{"compound": "Co3Al2Si3O12 garnet", "method": "r2SCAN+D3", "remark": "D3 may have made this false; in its own antiferromagnetic order", "magnetic moment per atom [μB/atom]": 0.0}
{"compound": "rock-salt BaO", "system": "on the r2SCAN structure", "lab value": "smallest direct gap 3.98 eV (NaCl type, single crystal, 2 K, direct gap at X point)", "method": "G0W0@HSE06", "calculated minimum direct band gap [eV]": 4.30}
{"compound": "Fe2P", "space_group": "P-62m", "lab value": "ordered moment 1.7 μB (single crystal, for Fe, 77 K, polarized neutron diffraction at liquid-nitrogen temperature)", "method": "revPBE+D3", "spin moment per Fe atom [Bohr magnetons]": 2.11}
{"compound": "orthorhombic CaCl2", "space_group": "Pnnm", "lab value": "formation enthalpy -796 kJ/mol, or -2.75 eV/atom (deformed rutile, 298 K)", "method": "HSE06+D3", "enthalpy of formation [eV/atom]": -2.7}
{"compound": "double perovskite Ba2NiWO6", "method": "vdW-DF3-opt2", "remark": "in its own antiferromagnetic order", "magnetic moment per atom [μB/atom]": 0.0}
{"compound": "β-Cs2SO4", "lab value": "volume 20.13 Å³/atom (diffraction)", "method": "PBE", "atomic volume [Å^3/atom]": 21}
{"compound": "ordered scheelite-type Bi3FeMo2O12", "method": "PBE", "spin moment per Fe atom [Bohr magnetons]": 3.58}
{"compound": "smithsonite (ZnCO3)", "lab value": "bulk modulus 124 GPa (compression equation of state)", "method": "revPBE+D3", "K_0 [GPa]": 124}
{"compound": "orthorhombic SnSe", "space_group": "Pnma, #62", "lab value": "bulk modulus 31.1 GPa (alpha-SnSe, GeS type, orthorhombic Pnma, synchrotron powder XRD in DAC)", "method": "vdW-DF3-opt2, Reuss's bound, as under hydrostatic pressure", "K_0 [GPa]": 31}
{"compound": "Mo2S3", "space_group": "P2_1/m, #11", "method": "PBE", "lattice parameter a [Å]": 6.164, "b-axis lattice constant [Å]": 3.206, "c-axis length [Å]": 8.677, "β angle [deg]": 102.82}
{"compound": "β-GaS", "space_group": "P6_3/mmc, #194", "lab value": "band gap 2.5 eV", "method": "vdW-DF3-opt2", "calculated band-gap energy [eV]": 1.5}
{"compound": "ZnBr2", "space_group": "I41/acd", "method": "vdW-DF-cx", "calculated band-gap energy [eV]": 3.1}
{"compound": "cubic CdSe", "space_group": "F-43m, #216", "lab value": "band gap 1.67 eV (zincblende)", "method": "HSE06", "calculated band-gap energy [eV]": 1.5}
{"compound": "Pd2In3", "space_group": "P-3m1, #164", "lab value": "a = 4.537, c = 5.508 Å", "method": "PBE+D3", "lattice parameter a [Å]": 4.553, "c-axis length [Å]": 5.535}
{"compound": "TmIn3", "space_group": "Pm-3m, #221", "method": "revPBE", "enthalpy of formation [eV/atom]": -0.3}
{"compound": "zircon-type ZrSiO4", "lab value": "electronic permittivity 3.84 (zircon, at optical frequencies, approximate)", "method": "HSEsol", "high-frequency relative permittivity": 3.70}